Calculated properties

With r2SCAN meta-GGA, we obtain for anti-CdCl2-type Cs2O (R-3m) a volume of 34.2 Å³ per atom. In experiments on it, the volume is 33.10 Å³/atom (diffraction).

Calculations on CeAlGe (I41md) (+3% uniaxial strain along [100]) with SevenNet-l3i5 (machine-learned potential) yield an energy relative to the unstrained cell of 4.564 meV/atom and a uniaxial stress, positive in tension of 2.243 GPa.

Calculations on Cr2F9K3 (#194) with PBE+U yield a formation energy of -3.09 eV per atom.

With PET-OMat-S (machine-learned potential), we obtain for Sc4InAl3N8 (C2/m) a volume of 10.6 Å³ per atom.

With DFT (PBEsol), we obtain for Ag2TaNbO6 (R3) (+3.6% biaxial strain in the (0001) plane, other dimensions held) a mean distance to the nearest neighbour of 2.041 Å, a shortest distance from Ag to its first shell of neighbours of 2.519 Å and a longest distance from Ag to its first shell of neighbours of 2.533 Å.

Calculations on hexagonal lithium peroxide with DFT (PBEsol) yield a mean electron effective mass of 0.90 electron masses.

With DFT (PBEsol), we obtain for Al3Ni3TiW (#160) a formation energy of -0.32 eV per atom.

With DFT (PBEsol), we obtain for SnAu (P63/mmc) a density of 9.735 g/cm³, a mean distance to the nearest neighbour of 2.737 Å, a lattice constant a of 4.741 Å, a lattice constant c of 5.533 Å and a mean distance from the Au site to its 4 nearest neighbours of 2.744 Å. Experimentally, it has a = 4.35, c = 5.55 Å (NiAs type (B8)). Experimentally, SnAu (NiAs type, P63/mmc) has a density of 11.6 g/cm³.